DFT results

- rhombohedral InTeS2 (11-20) (R-3m, #166), 7.5 Å thick layer: r²SCAN+D3(BJ)-ATM (remark: doubtful: the k-mesh, or the interpolation on it, may be too coarse) electronic density of states near the Fermi level (within about 0.2 eV) 0.262 states/eV per atom
- tetragonal Mg5LaY2 (I4/mmm, #139): HSE06 electronic density of states near the Fermi level (within about 0.2 eV) 0.559 states/eV per atom
- trigonal BaSr2MgSi2O8 (P-3m1, #164), chlorine substituting for oxygen (6-fold site), 1 in every 24 substituted: DSH calculated E_LUMO − E_HOMO 3.925 eV, net μ_spin per cell 1 μ_B, maximum local spin moment 0.087 μ_B
- orthorhombic Pb3SnS4 (Pmm2, #25), neutral native tin interstitial, 32-site supercell, all Δμ = 0 relative to the elemental phases: r²SCAN E_form 2.31 eV
- orthorhombic NbVO5 (Pnma, #62), cadmium substituting for vanadium, 1 in every 4 substituted: r²SCAN net μ_spin per cell 3 μ_B, maximum local spin moment 1.061 μ_B
- triclinic Al5NAs3Sb (P1, #1), silicon substituting for antimony, 1 in every 4 substituted: PBEsol (remark: doubtful) substitution energy E_sub 0.53 eV
- Pt6Pd5Ga (Immm), (001) surface, 11.7 Å film: PET-OMat-S (machine-learned potential) specific surface energy 1.66 J/m^2
- monoclinic TaIr8Al27 (Cm, #8), two solute atoms near each other: PBEsol electronic density of states near the Fermi level (within about 0.4 eV) 0.206 states/eV per atom
- tetragonal TiAu2Cu (P4/mmm, #123), palladium substituting for gold, 1 in every 16 substituted: HSE06 substitution energy E_sub -0.37 eV
- monoclinic ordered Hf0.25Zr0.25Ti0.5Si2 (Pm, #6), neutral titanium vacancy (site 2 of 2), 24-atom supercell: r²SCAN average outward movement of the atoms coordinating the defect site -0.072 angstrom, maximum change in position of a host atom 0.135 angstrom
- rhombohedral La3LuO6 (R-3, #148), neutral oxygen vacancy (site 1 of 2), 40-atom supercell: r²SCAN average outward movement of the atoms coordinating the defect site 0.096 angstrom, maximum change in position of a host atom 0.159 angstrom
- tetragonal Sc4CNO2 (I4/mmm, #139): MS1 electronic density of states near the Fermi level (within about 0.2 eV) 0.177 states/eV per atom
- TiVN2 (P4/mmm): r²SCAN Debye temperature from elastic constants 890.7 K
- Ni4Si (I4/m), (110) surface, 3.8 Å film: PBEsol WF 4.81 eV
- hexagonal PtS2 (platinum disulphide) (P6_3mc, #186), two-dimensional (2D) nanosheet, 2 monolayers: HSE06+D3(BJ) calculated bandgap energy 1.94 eV; vs expt.: PtS2 (1T layered, P-3m1): band gap = 1.03 eV (few layers, film, 3.8 nm, 77 K, STS)
- CuPN2 (I-42d), Sb substituting for P, 1 in 10: r²SCAN cell parameter a 4.492 angstrom, unit-cell parameter c 7.854 angstrom, avg. dopant–NN distance (4 neighbors) 1.962 angstrom, relative change in mean atomic volume 3.526 %
- MgCdZnTe3 (Cm), (010) surface, 6.7 Å film: HSE06 CBM depth below vacuum 3.21 eV
- tetragonal ZrSnSiGeO8 (I-4m2, #119): evGW0@r²SCAN calculated bandgap energy 5.58 eV
- alpha-tungstia (P4/nmm, #129): PBEsol (remark: doubtful: two programs disagree under PBEsol) R(589 nm) 28.66 %, RI at 589 nm 3.067, optical extinction coefficient at a wavelength of 589 nm 0.809, optical extinction coefficient at a wavelength of 193 nm 0.440; vs expt.: WO3 (P21/c): refractive index = 2.3
- TaPdNiTe3 (P21/m), sheet, 2 layers: r²SCAN WF 4.66 eV
- tolbachite (copper dichloride), two-dimensional (2D) nanosheet, 1L: rev-vdW-DF2 average nearest-neighbor distance 2.286 angstrom, thickness between the outermost atoms 2.756 angstrom, cell parameter a 3.312 angstrom, unit-cell parameter b 6.834 angstrom
- tetragonal ordered AgCl0.5I0.5 (I-42d, #122): PBEsol ΔEf -0.37 eV/atom
- tetragonal strontium hafnium oxide (I4/mcm, #140), carbon substituting for oxygen (6-fold site), 1 in every 18 substituted: r²SCAN net μ_spin per cell 2 μ_B, maximum local spin moment 1.146 μ_B
- ZrTa2WC4 (I-4m2), (100) surface, 6.7 Å film: PBEsol WF 3.46 eV
- hexagonal Mg3Rh2NiIn3 (P-62m, #189): HSE06 (remark: doubtful: the k-mesh, or the interpolation on it, may be too coarse) electronic density of states near the Fermi level (within about 0.2 eV) 0.291 states/eV per atom
- hexagonal InGaS3 (P6_1, #169), phosphorus substituting for sulfur (site 2 of 3), 1 in every 18 substituted: PBEsol net μ_spin per cell 1 μ_B, maximum local spin moment 0.359 μ_B
- rhombohedral PbZrO3 (lead(II) zirconate) (R-3, #148): HSE06 (remark: doubtful: it relaxed to a cell whose proportions differ from the given one's by over 8%) calculated bandgap energy 4.04 eV
- orthorhombic BaPbHf2O6 (Pmm2, #25), nitrogen substituting for oxygen (site 4 of 4), N doping level: 4.17%: r²SCAN net μ_spin per cell 1 μ_B, maximum local spin moment 0.512 μ_B
- rhombohedral CoPdGe2Si2 (11-20) (R3m, #160), 5.9 Å thick layer: PBEsol electronic density of states near the Fermi level (within about 0.2 eV) 0.616 states/eV per atom
- trigonal MgCuSi (P31m, #157), neutral magnesium vacancy, 27-site supercell, all Δμ = 0 relative to the elemental phases: PET-OMat-S (machine-learned potential) E_form 1.38 eV
- Zr4C2NO (Cmmm): PBEsol electronic density of states near the Fermi level (within about 0.4 eV) 0.283 states/eV per atom, arithmetic mean of the Voigt and Reuss shear moduli 158.5 GPa, E_Hill 389.9 GPa, highest Γ-point phonon frequency of the simulation cell 630.8 cm-1, ΔE_mix vs. Cmmm Zr4C3O and Cmmm Zr4N3O -10.40 meV/atom, νH 0.230
- monoclinic AuI (aurous iodide) (C2/m, #12), two-dimensional (2D) nanosheet, 1L: PBEsol+D3(BJ) electron band mass 1.09 mₑ